r2SCAN+rVV10 predicts that Ba7Ga2Bi in Cmc21 (remark: the magnetic order is undecided) has a magnetization M of 0.00 Bohr magnetons per atom. r2SCAN predicts that the (10-10) Au7Hg surface in P-6m2 has a surface energy γ of 0.74 J/m2. r2SCAN predicts that CoTeSe in P21/c has a mean atomic volume of 19.9 Å³/atom. r2SCAN gives the (201) BeCoAlO4 surface in Pnma (NSP calculation) (remark: may be polar) a surface energy γ of 2.18 J/m2. r2SCAN gives the (001) surface of BaLa3Sc2Mg2Ge4H3 in P4/nmm a surface energy γ of 0.20 J/m2. r2SCAN+U predicts that GaCrMo2O8 in Cmm2 has a mean atomic volume of 10.6 Å³/atom. r2SCAN gives TaNi4Be in P4/nmm a magnetization M of 0.00 Bohr magnetons per atom. HSE06 gives disodium trititanate in P21/m a calculated VBM–CBM gap of 4.88 eV. Experiment gives Na2Ti3O7 (P21/m) an optical gap of 3.7 eV (pristine, undoped, UV-vis diffuse reflectance). r2SCAN predicts that a neutral vacancy on the oxygen sublattice in PaVO5 in P21/c (under oxygen-rich conditions) has a formation enthalpy of 2.08 eV. LDA predicts that the (201) ZrNi4As2 surface in P42/mnm (NSP calculation) has a work function Φ of 4.72 eV. r2SCAN gives HfTi2HgC2Bi in R3m a ΔHf of -0.68 eV/atom. the study of adsorption in HSE06 (starting from r2SCAN+rVV10's structures) predicts that the (110) Rb4CrSe4 surface in P42/nmc (slab: large) has a ΔE_H* (HSE06) of 0.02 eV. r2SCAN+rVV10 predicts that niobium(II) oxide in Pm-3m has a mean atomic volume of 12.4 Å³/atom. In experiments on it, the volume is 12.44 Å³/atom (diffraction). r2SCAN+rVV10 predicts that TlSmMo2O8 in Pbcn has a ΔHf of -2.46 eV/atom. r2SCAN gives the (0001) LiSiB surface in P-6m2 a surface energy γ of 0.65 J/m2. HSE06 predicts that Cu2Pa4O11 in C2/c has a ΔHf of -3.16 eV/atom. the study of a defect (r2SCAN+rVV10, against HSE06's band edges) gives a magnesium atom occupying an antimony lattice site in Sb2TeSe2 in R3m a defect formation energy for a midgap Fermi level, minimized over the allowed atomic chemical potentials of -0.16 eV. HSE06 gives Ca2P2Se6 in P21/c a calculated smallest valence-to-conduction band separation at the same k-point of 3.24 eV, a calculated band gap with SOC of 3.22 eV, a density of 4.02 g/cc and a decomposition energy (negative if stable) of -77 meV/atom. r2SCAN+D4 gives the (0001) surface of 2H-WS2 in P63/mmc a surface energy γ of 0.17 J/m2. r2SCAN gives Cu3Mg2TaO6 in P63/mcm a density of 6.07 g/cc and a cohesive energy (E_coh) of 5.45 eV/atom. r2SCAN predicts that Nb3Ru4Al8 in Fm-3m has a magnetization M of 0.00 Bohr magnetons per atom. r2SCAN predicts that Pt5Ga3 in Cmmm has a density of 16.53 g/cc, a decomposition energy (negative if stable) of 23 meV/atom, a cohesive energy (E_coh) of 5.20 eV/atom and a density of states at the Fermi level of 0.32 per eV per atom. HSE06 predicts that Li2CaMgAl2N4 in P21 has a calculated VBM–CBM gap of 4.37 eV. r2SCAN gives LiFe5As4 in C2/m a density of 6.87 g/cc, a decomposition energy (negative if stable) of 39 meV/atom, a cohesive energy (E_coh) of 3.81 eV/atom and a density of states at the Fermi level of 0.38 per eV per atom.